DFT results

According to HSE06, CdSiF<sub>6</sub> in R-3 (+2% (10-10) biaxial strain) has a volume of 13.8 Å³ per atom.

According to r2SCAN, ZrIn<sub>2</sub>Ga in P4/mmm has a phonon-limited resistivity at 300 K of 21.4 μΩ cm.

At the PBEsol level, ScGaZnO<sub>4</sub> in R3m shows a calculated smallest direct gap of 2.372 eV.

At the HSE06 level, BaAs<sub>2</sub>B<sub>2</sub>O<sub>7</sub> in R32 shows a calculated band gap of 5.21 eV.

At the PET-MAD-S 1.6 (machine-learned potential) level, LiNbO3-type ZnTiO3 in R3c (+1.6% uniaxial strain along [1-100], other dimensions held) shows an energy relative to the unstrained cell of 2.656 meV/atom and a uniaxial stress, positive in tension of 5.000 GPa.

At the HSE06 level, K3HCl2 in P-3m1 (on the lattice of Rb3HCl2) shows a calculated smallest direct gap of 4.719 eV.

According to MACE-MPA-0 (machine-learned potential), In<sub>3</sub>Ga<sub>2</sub>P<sub>3</sub>As<sub>2</sub> in R3m has a shear modulus (Hill average) of 27.03 GPa, a Young's modulus (Hill average) of 70.86 GPa, an elastic constant C11 of 102.8 GPa, an elastic constant C12 of 43.76 GPa, an elastic constant C13 of 37.84 GPa and an elastic constant C33 of 117.7 GPa.

According to HSE06, Al in P-62m has a calculated band gap of 0.00 eV. In experiments on Al (phase not stated), the band gap is 0 eV (a metal, no gap).

According to rVV10, Al<sub>2</sub>C in P6<sub>3</sub>/mmc has a volume of 13.4 Å³ per atom.

According to MACE-MPA-0 (machine-learned potential), Ru<sub>3</sub>Cu<sub>2</sub>Ag in P3m1 has a volume of 14.0 Å³ per atom.

According to PBEsol, HfCo<sub>3</sub> in Pm-3m (remark: without LO-TO splitting) has a highest zone-center phonon of 246 cm⁻¹.

According to PBEsol, TaMo<sub>7</sub> in P4/mmm (remark: without LO-TO splitting) has a highest zone-center phonon of 266 cm⁻¹.

At the OFR2 level, Lu<sub>3</sub>ScB<sub>8</sub> in P6/mmm (+2% (11-20) biaxial strain) shows a density of states within about 0.4 eV of the Fermi level of 0.289 states/eV per atom, an energy relative to the unstrained cell of 11.81 meV/atom and a mean in-plane stress, positive in tension of 8.532 GPa.

At the PBEsol level, AlB2-type scandium diboride (+0.8% (0001) biaxial strain) shows a lowest optical phonon at the zone centre (negative if imaginary) of 424.6 cm⁻¹.

According to PBEsol, A15 Ti<sub>3</sub>Pd (remark: doubtful: the average over energy may be far from the value at the Fermi level itself, and can even change the other way) has a density of states within about 0.2 eV of the Fermi level of 1.318 states/eV per atom.

At the PBEsol+DMFT level, V<sub>2</sub>CO in R3m shows a calculated band gap of 0.00 eV.

At the r2SCAN level, cubic zinc telluride (shear strain of +6.75% between the [001] and [110] directions) shows a lowest optical phonon at the zone centre (negative if imaginary) of 168.4 cm⁻¹, a mean electronic relative permittivity of 7.911 and a long-wavelength refractive index (mean over directions) of 2.813. As measured, unstrained ZnTe (F-43m) has an electronic permittivity of 7.28. As measured, unstrained ZnTe (cubic, point group -43m, F-43m) has a refractive index of 3.06 (single crystal, at 589 nm).

At the r²SCAN+SOC level, TiTa4 in R-3m (-2.4% biaxial strain in the (0001) plane) shows a volume of 17.4 Å³ per atom.

At the PBEsol level, Sc<sub>3</sub>Sb<sub>2</sub>S in P-3m1 shows a resistivity times mean free path, ρλ (in the basal plane) of 18.59 10⁻¹⁶ Ω m², a resistivity times mean free path, ρλ (along c) of 49.68 10⁻¹⁶ Ω m², a Poisson's ratio (Hill average) of 0.262, a longitudinal speed of sound in a polycrystal of 5.221 km/s, a transverse speed of sound in a polycrystal of 2.963 km/s and an elastic Debye temperature of 351.3 K.

According to r2SCAN, AlIn<sub>3</sub>NP<sub>3</sub> in Cm (shear strain of +3.6% between the [100] and [010] directions) has an energy relative to the unstrained cell of 2.777 meV/atom and a shear stress of 1.160 GPa.

According to PBEsol, Zr3CN2 in Cm (on the lattice of Nb3CN2) has an electron-phonon coupling constant λ of 0.622 and an electrons' mean free path at 300 K of 3.290 nm.

According to r2SCAN, HgZn5S6 in P3m1 has a calculated band gap of 1.37 eV.

According to PBEsol, ordered Mo<sub>0.25</sub>W<sub>0.75</sub>O<sub>2</sub> in Pm-3m has a formation energy of -1.63 eV per atom.

According to LAK, CaZrO<sub>3</sub> (calcium zirconate) in R-3c has a hole mass (harmonic mean over directions) of 0.795 m_e.